Q: What does HISS+SOC give for Na₃H₂At (space group I4/mmm, #139) (under biaxial strain of -1% in the (001) plane)?
A: The calculated E_g is 4.10 eV.

Task: estimate the WC result for zinc blende AlP (under biaxial strain of -0.5% in the (110) plane).
Answer: calculated E_g 1.40 eV
Experimentally, unstrained AlP (F-43m) has a band gap of 2.5 eV (300 K).

Task: estimate the DFT-HSE06 result for PbCd₄Se₅ (space group Imm2, #44) (+5.4% [100]/[010] shear strain).
Answer: calculated E_g 1.90 eV

Task: estimate the DFT-HSE06 result for Mg₄PdAg (space group P4/mmm, #123).
Answer: calculated E_g 0.00 eV

Task: estimate the DFT-HSE06 result for β-BaZrF₆ (under biaxial strain of -1.5% in the (001) plane).
Answer: calculated E_g 8.79 eV

Q: What does MS-B86bl give for Ba₂Ag (space group Amm2, #38)?
A: The calculated E_g is 0.00 eV.

Task: estimate the HSE03 result for TaNb₂Au₆Ga₃ (space group Cmmm, #65).
Answer: calculated E_g 0.00 eV

Q: What does evGW0@PBEsol give for Zr₂N₂Se (space group C2/m, #12)?
A: The calculated E_g is 1.02 eV.

Q: What does HSE12 give for BaMg2As2 (space group C2/m)?
A: The calculated E_g is 1.88 eV.

Task: estimate the DFT-r2SCAN result for GaSnSb (space group P3̄m1, #164) (-1.5% uniaxial deformation along [11̄00]).
Answer: calculated E_g 0.00 eV

Q: What does r2SCAN+D3(BJ)-ATM give for SrCaRh2Sn2 (space group Imma)?
A: The calculated E_g is 0.00 eV.

Task: estimate the RS-DDH result for Cd₄HgZnSe₆ (space group P3m1, #156).
Answer: calculated E_g 1.07 eV

Task: estimate the HSE06+D3(BJ) result for InGaTe3 (space group Cmc21) (+3% uniaxial strain along [100]).
Answer: calculated E_g 0.85 eV

Q: What does rev-vdW-DF2 give for HfZr₂S₂Se₄ (space group P3m1, #156) (under biaxial strain of +0.75% in the (0001) plane)?
A: The calculated E_g is 0.30 eV.

Q: What does DFT-HSE06 give for ZrAu5Sb (space group P4/mmm) (on the lattice of ZrPt5Sb)?
A: The calculated E_g is 0.00 eV.

Task: estimate the AM05 result for ZrCr₂SiC₄ (space group P3m1, #156).
Answer: calculated E_g 0.00 eV

Task: estimate the B3PW91 result for Ga2AlN3 (space group P63mc).
Answer: calculated E_g 4.19 eV
As measured, Ga2AlN3 (alloy, P63mc) has a band gap of 4.09 eV (film, photoluminescence peak).

Task: estimate the DFT-HSE06 result for Nb₃Pd (space group Cmmm, #65).
Answer: calculated E_g 0.00 eV

Q: What does DD-RSH-CAM give for BaMgSO (space group Cmcm, #63)?
A: The calculated E_g is 4.28 eV.

Q: What does DFT-HSE06 give for BaCa₃SbTe₂Cl (space group Immm, #71)?
A: The calculated E_g is 1.34 eV.

Q: What does DFT-PBEsol give for BaZnO₂ (space group Cmcm, #63) (under 10 GPa pressure)?
A: The calculated E_g is 2.51 eV.

Q: What does DFT-PBEsol give for Bi₂Se₂Te (space group Immm, #71)?
A: The calculated E_g is 0.26 eV.
As measured, Bi2Se2Te (alloy, R-3m) has a band gap of 0.25 eV (ARPES at 10-80 K).

Q: What does PBEsol0 give for hexagonal MoSi₂ (+1.8% [11̄00]/[0001] shear strain)?
A: The calculated E_g is 1.20 eV.

Q: What does MS1 give for CuScSe₂ (space group P4/mmm, #123)?
A: The calculated E_g is 0.00 eV.

Task: estimate the OFR2 result for As2SO (space group P-1).
Answer: calculated E_g 0.00 eV

Task: estimate the DFT-HSE06 result for Rh₂CuGa (space group Fm3̄m, #225).
Answer: calculated E_g 0.00 eV

Q: What does DFT-HSE06 give for Ti₂AgZnGa₂ (space group P6̄m2, #187) (under 12 GPa pressure)?
A: The calculated E_g is 0.00 eV.

Task: estimate the BEEF-vdW result for Y₃ScCu₄Si₄ (space group C2/m, #12).
Answer: calculated E_g 0.00 eV

Q: What does optB88-vdW give for Sc2Ag3 (space group I4/mmm) (at 5 GPa)?
A: The calculated E_g is 0.00 eV.

Q: What does DFT (LDA) give for orthorhombic WSnO₄ (under biaxial strain of +0.75% in the (100) plane) (remark: doubtful: the cell may not be fully relaxed)?
A: The calculated E_g is 1.57 eV.
As measured, unstrained WSnO4 (α, orthorhombic, Pnna) has a band gap of 1.7 eV.

Task: estimate the r2SCAN+SOC result for Ti₄RuAlC₂ (space group P6̄m2, #187).
Answer: calculated E_g 0.00 eV

Task: estimate the DFT-PBEsol result for Hf2MoVN2 (space group Pm).
Answer: calculated E_g 0.00 eV